Ge$_3$S$_5$Se (No. 8), +3% (001) biaxial strain by rVV10 → mean atomic volume 22 Å^3/atom
AlScN2 (C2/m), -3% biaxial strain in the (100) plane by PBEsol (remark: without LO-TO splitting) → top zone-centre optical mode 805 1/cm
Pb$_2$FeO$_2$F$_2$ (No. 139) by PBEsol+SOC → DOS near E$_F$ (about ±0.2 eV) 0.300 states/eV per atom, largest on-site spin moment 3.134 Bohr magnetons, magnitude of the largest atomic orbital magnetic moment 0.069 Bohr magnetons
HfAu$_2$ (No. 139) by rev-vdW-DF2 → DOS near E$_F$ (about ±0.2 eV) 0.500 states/eV per atom, average v$_F$ 3.192 10⁵ m/s
ZnGePSb (No. 8) by PBEsol → calculated VBM–CBM gap 0.0 eV
Al2TeS (C2/m) by r2SCAN+D3(BJ) → E$_f$ -0.7 eV per atom
SrTiSb (No. 139), at the lattice parameters of SrScSb by PBEsol+SOC → DOS near E$_F$ (about ±0.2 eV) 0.962 states/eV per atom, largest on-site spin moment 1.275 Bohr magnetons, magnitude of the largest atomic orbital magnetic moment 0.037 Bohr magnetons
Sr$_2$F$_2$ClBr (No. 99) by PBEsol → E$_f$ -3.2 eV per atom
ordered Na$_2$AuP$_{0.5}$Sb$_{0.5}$ (No. 38) by GW (G₀W₀@r2SCAN) → calculated VBM–CBM gap 0.8 eV
Mg$_3$Hf$_3$Ir$_3$In$_2$Ga (No. 44) by LDA → calculated VBM–CBM gap 0.8 eV
NaBe4As3 (R-3m) by PBEsol → elastic Debye temperature θ$_D$ 440.4 K
CsAg$_2$Cl$_2$I (No. 11) by PBEsol → mean atomic volume 32 Å^3/atom
YHfCu$_2$ (No. 123) by SevenNet-0 (machine-learned potential) → K$_0$ 93 GPa
ordered CdI$_{1.5}$Cl$_{1.5}$ (No. 5) by PBEsol → CBM effective mass 1.17 m₀
NbPd$_4$ (No. 87) by PET-OMat-S (machine-learned potential) (remark: without LO-TO splitting) → top zone-centre optical mode 191 1/cm
4H-tin(IV) sulfide by DD-r2SCANH → calculated VBM–CBM gap 2.4 eV; vs expt.: band gap 2.22 eV (4-layer polytype, optical absorption)
Ta$_2$S$_5$ (No. 65) by PBEsol → elastic Debye temperature θ$_D$ 308.9 K
NaGeP (No. 160) by RPA@r2SCAN → E$_f$ -0.4 eV per atom
ordered In$_{0.25}$Ga$_{0.75}$As$_{0.25}$Sb$_{0.75}$ (No. 160) by LDA (remark: doubtful: it includes the strain energy of another functional's geometry) → E$_f$ -0.1 eV per atom
NbAu (No. 129) by rev-vdW-DF2 (remark: without LO-TO splitting) → top zone-centre optical mode 233 1/cm
VB4 (Immm) by HSE06 (remark: without LO-TO splitting) → top zone-centre optical mode 898 1/cm
Hg$_3$Ga$_3$Sb$_2$AsTe$_3$ (No. 8) by r2SCAN+SOC (remark: doubtful: it includes the strain energy of another functional's geometry) → E$_f$ -0.2 eV per atom
Cu$_4$As (No. 87), +2.4% axial strain in the [110] direction by r2SCAN (remark: without LO-TO splitting) → top zone-centre optical mode 205 1/cm
rock-salt ZrS (Fm-3m) by r2SCAN → mean atomic volume 18 Å^3/atom; vs expt.: ZrS (P4/nmm): volume 19.88 Å³/atom (diffraction)
ZnAlPS (No. 160) by LDA → calculated minimum vertical band gap 1.870 eV
ordered Mg$_{0.5}$Zn$_{0.5}$Se$_{0.5}$Te$_{0.5}$ (No. 9) by PBEsol+D3(BJ) → reciprocal of the direction-averaged inverse hole effective mass 0.356 m₀
MgRh$_3$B (No. 221) by BLYP → DOS near E$_F$ (about ±0.2 eV) 0.807 states/eV per atom
Zr$_2$N (No. 164) by vdW-DF-cx (remark: doubtful: it includes the strain energy of another functional's geometry) → E$_f$ -1.3 eV per atom
palladium diantimonide (No. 58) by LDA → mean atomic volume 23 Å^3/atom; vs expt.: PdSb2 (Pa-3): volume 22.51 Å³/atom (diffraction)
LiBa$_4$AgC$_2$O$_{10}$ (No. 121) by PBEsol → softest optical mode frequency at q = 0 (negative if unstable) 36.63 1/cm, one-third of the trace of the high-frequency dielectric tensor 3.962, directionally averaged long-wavelength refractive index 1.990, extraordinary minus ordinary refractive index -0.095
GaFeN$_8$ (No. 2) by LDA → DOS near E$_F$ (about ±0.4 eV) 0.245 states/eV per atom
Ni$_6$AgSb (No. 187), at the lattice parameters of Ni$_6$InSb by SevenNet-l3i5 (machine-learned potential) → softest optical mode frequency at q = 0 (negative if unstable) 87.18 1/cm